Simulation summary

According to MACE-MPA-0 (machine-learned potential), rhombohedral S1 Se1 Te2 Zn4 (space group R3m) has a shear modulus (Hill average) of 20.70 GPa, a Young's modulus (Hill average) of 54.14 GPa, an elastic constant C11 of 78.80 GPa, an elastic constant C12 of 32.91 GPa, an elastic constant C13 of 26.22 GPa and an elastic constant C33 of 95.10 GPa.

At the rSCAN level, monoclinic As1 Bi1 Se2 Zr2 (space group Cm) shows a density of states within about 0.4 eV of the Fermi level of 0.198 states/eV per atom.

At the r2SCAN level, triclinic Ag1 Au1 Bi6 Sn4 (space group P1) shows a density of states within about 0.4 eV of the Fermi level of 0.206 states/eV per atom, a highest zone-centre vibration of the computed cell of 152.0 cm⁻¹ and an energy of mixing from AgSn2Bi3 and AuSn2Bi3 in the Cc structure of 0.111 meV/atom.

According to r2SCAN, monoclinic Bi1 Lu1 O4 (space group C2/c) has a volume of 12.7 Å³ per atom.

At the PET-MAD-S 1.6 (machine-learned potential) level, monoclinic F1 Rb1 S2 Sn1 (space group P2_1/m) (remark: without LO-TO splitting) shows a top optical phonon of 436 cm⁻¹.

According to PET-OMAD-S (machine-learned potential), tetragonal Al1 Pd2 (space group I4/mmm) (remark: without LO-TO splitting) has a top optical phonon of 314 cm⁻¹.

At the optB86b-vdW level, tetragonal Hf1 O8 Sn3 (space group I-42m) shows a volume of 11.4 Å³ per atom.

According to PBEsol, monoclinic Pt1 Se4 Te1 (space group C2/m) (remark: doubtful: it includes the strain energy of another functional's geometry) has an energy of formation of -0.13 eV per atom.

According to PBEsol+DMFT, monoclinic Nb1 Se4 Y1 (space group C2/c) (-2% equibiaxial strain in (010)) has a largest lasting moment of a d shell in the paramagnet of 0.000 μB, a largest instantaneous moment of a d shell of 1.664 μB and a mass enhancement of the quasiparticles of 1.046.

At the LDA level, rhombohedral Mo1 N3 V2 (space group R32) shows an energy of formation of -1.59 eV per atom.

According to r2SCAN+rVV10, rhombohedral Ge3 Se1 Sn2 Te4 (space group R3m) (remark: without LO-TO splitting) has a top optical phonon of 176 cm⁻¹.

According to r2SCAN, trigonal Cd2 Mg1 S3 (space group P3m1) (-1% equibiaxial strain in (0001)) has a calculated band gap of 1.96 eV.

According to PET-OMat-S (machine-learned potential), orthorhombic Ga1 Pd4 (space group Cmmm) has a bulk modulus of 140 GPa.

According to bond-order (force field), sphalerite-type CdSe (+3% equibiaxial strain in (111)) has an energy relative to the unstrained cell of 13.63 meV/atom and a mean in-plane stress, positive in tension of 2.592 GPa.

According to PBEsol, Al3As2Sb (space group P3m1) (-1% biaxial strain in the (0001) plane) (remark: without LO-TO splitting) has a top optical phonon of 372 cm⁻¹.

At the r2SCAN level, tetragonal Cu2 Ta1 (space group I4/mmm) shows an energy of formation of 0.11 eV per atom.

According to HSE06, tetragonal Ca1 O4 Ru1 (space group I4_1/a) has a lattice constant a of 5.205 Å, a lattice constant c of 11.58 Å, a density of 4.344 g/cm³ and a mean distance to the nearest neighbour of 1.876 Å.

According to PBEsol, monoclinic Ga2 Na2 O2 S1 Se1 (space group Pm) (-2% equibiaxial strain in (001)) has a volume of 18.7 Å³ per atom.

According to r2SCAN+D3(BJ), orthorhombic SiS2 (under uniaxial strain of -2.25% in the [010] direction) has a volume of 24.0 Å³ per atom. When unstrained SiS2 (Ibam) is measured, the volume is 24.96 Å³/atom (diffraction).

According to HSE06, orthorhombic Ge3 Si6 Sn1 (space group Imm2) has an energy of formation of 0.05 eV per atom.

At the CAM-B3LYP level, Cs3KRb2Au3Br3 (space group Cm) shows a calculated band gap of 5.86 eV.

According to HSE06, tetragonal Li1 O4 P1 Zn1 (space group I-4) has an energy of formation of -2.26 eV per atom.

According to r2SCAN, trigonal Cd1 Ir2 Sn2 (space group P-3m1) (+2% equibiaxial strain in (0001)) has a calculated band gap of 0.00 eV.

At the SOGGA level, cubic Cs1 Na2 Sb1 (space group Fm-3m) shows a hole mass (harmonic mean over directions) of 0.198 m_e, a shear modulus (Hill average) of 11.08 GPa, a Young's modulus (Hill average) of 27.97 GPa, an elastic constant C11 of 39.78 GPa and an elastic constant C12 of 9.54 GPa.

At the LDA level, trigonal Se1 Sn1 (space group P3m1) (-1.2% equibiaxial strain in (0001)) (remark: doubtful: it relaxed to a cell whose proportions differ from the given one's by over 8%; without LO-TO splitting) shows a top optical phonon of 166 cm⁻¹.

At the PBEsol level, ScCd3AlO6 (space group R3m) (at 12 GPa) (remark: without LO-TO splitting) shows a top optical phonon of 747 cm⁻¹.

At the PBEsol level, RhAl3S6 (space group R-3) (+0.8% uniaxial strain along [0001]) shows a volume of 17.3 Å³ per atom.

At the r2SCAN level, trigonal Au7 Cu1 Pd1 (space group P312) shows an energy of formation of -0.04 eV per atom.

According to MS2, tetragonal Ag1 Cu1 Hg1 Se4 Sn1 (space group I-4) (remark: doubtful: it includes the strain energy of another functional's geometry) has an energy of mixing from Cu2HgSnSe4 and Ag2HgSnSe4 in the I-42m structure of -1.700 meV/atom.

According to SevenNet-l3i5 (machine-learned potential), tetragonal Lu3 Ni2 Rh1 (space group P4/mmm) has an elastic constant C44 of 20.43 GPa, a Poisson's ratio (Hill average) of 0.381, a longitudinal speed of sound in a polycrystal of 3.479 km/s, a transverse speed of sound in a polycrystal of 1.527 km/s and an elastic Debye temperature of 194.4 K.

According to PBEsol, tetragonal C2 Cr2 Sr1 (space group I4/mmm) (remark: without LO-TO splitting) has a top optical phonon of 618 cm⁻¹.

According to r2SCAN, CaAu5Zn (space group I-4m2) (remark: doubtful) has a density of states within about 0.2 eV of the Fermi level of 0.362 states/eV per atom.